Calculated properties

With SevenNet-l3i5 (machine-learned potential), we obtain for C54 titanium disilicide (space group Fddd, #70) (under 9 GPa) a cell volume per atom of 13.4 A^3/atom. As measured, TiSi2 (Fddd) at ambient pressure has a volume of 14.14 Å³/atom (diffraction).
With PET-OMAD-S (machine-learned potential), we obtain for HfIn3N4 (space group Pm-3m) a cell volume per atom of 12.5 A^3/atom.
Calculations on trigonal GaIn5Se5S (space group P3m1, #156) with SevenNet-l3i5+D3(BJ) (machine-learned potential) yield a lowest zone-center optical phonon frequency (negative if imaginary) of 13.77 1/cm.
Calculations on Zn2SbBr (space group R-3m) with MACE-MPA-0 (machine-learned potential) yield a lowest zone-center optical phonon frequency (negative if imaginary) of -56.52 1/cm.